Computed values

Q: What does PBEsol give for anti-ThCr2Si2-type BiGd₂O₂?
A: The volume is 20.2 Å³/atom.

Q: What does PBEsol give for Ru3Co2Rh3 (Pmm2) (at 2.5 GPa)?
A: The magnetic moment is 0.25 μB/atom.

Task: estimate the Stillinger-Weber (force field) result for Hg₅STe₄ (Imm2, #44) (remark: without LO-TO splitting).
Answer: highest zone-center phonon 326 cm-1

Task: estimate the vdW-DF3-opt2 result for gallium trichloride (GaCl₃) (P1̄, #2) (at 8 GPa).
Answer: calculated smallest direct gap 2.982 eV

Q: What does PBEsol give for CuNi (Pmma) (remark: doubtful)?
A: The mean Fermi velocity is 1.912 10⁵ m/s.

Q: What does r²SCAN give for CrB-type tantalum monoboride (+0.5% biaxial strain in the (001) plane)?
A: The longest distance from Ta to its first shell of neighbours is 2.579 Å and the strain normal to the (001) plane is -0.278 %.

Task: estimate the LDA result for barium fluoride (BaF₂) (P6₃/mmc, #194) (at 16 GPa).
Answer: calculated band gap 5.54 eV
As measured, BaF2 (phase not stated) at ambient pressure has a band gap of 10.75 eV (4.2 K, direct, from n = 1, 2 exciton series extrapolation, exciton series in ε2).

Q: What does HLE17 give for rhombohedral Bi2Te3 (R-3m)?
A: The hole mass (harmonic mean over directions) is 0.200 m_e.
In the lab, Bi2Te3 (R-3m) shows a hole mass of 0.21 m_e (300 K).

Task: estimate the PET-MAD-S 1.6 (machine-learned potential) result for Sn₂ZnBeAs₄ (I4̄, #82).
Answer: lowest optical phonon at the zone centre (negative if imaginary) 80.36 cm⁻¹

Q: What does WC give for PbCuHf (Pnma, #62) (+2% biaxial strain in the (100) plane, other dimensions held)?
A: The density of states within about 0.4 eV of the Fermi level is 0.542 states/eV per atom.

Task: estimate the N12 result for sodium bifluoride (NaHF₂) (R3̄m, #166).
Answer: volume 11.7 Å³/atom
Experiment gives it a volume of 11.98 Å³/atom (diffraction).

Task: estimate the r²SCAN result for GaCuMg₆ (Amm2, #38) (+2.25% shear strain between [100] and [010]).
Answer: energy relative to the unstrained cell 0.730 meV/atom and shear stress 0.618 GPa